DFT results

GaVO4 (gallium orthovanadate) (Cmcm) by HSE -> calculated band gap 4.8 eV
tausonite (strontium titanium oxide), [001], [110] shear strain component = +3% by GGA-PBEsol -> onset of strong absorption (10 per μm) 2.594 eV, reflectance at 589 nm 23.98 %, refractive index at 589 nm 2.919, extinction coefficient at 589 nm 0.036, refractive index at 193 nm 1.933, extinction coefficient at 193 nm 0.746; vs lab value: unstrained SrTiO3 (Pm-3m): refractive index 2.264 (at 2000 nm, minimum deviation in a prism)
CuGeF4 (C2/c) by PBE0 -> net moment 0.2 μB/atom
BeO (P42/mnm), -3% uniaxial strain along [100], other dimensions held by r²SCAN-L -> calculated band gap 7.9 eV; vs lab value: unstrained BeO (P63mc): band gap 10.6 eV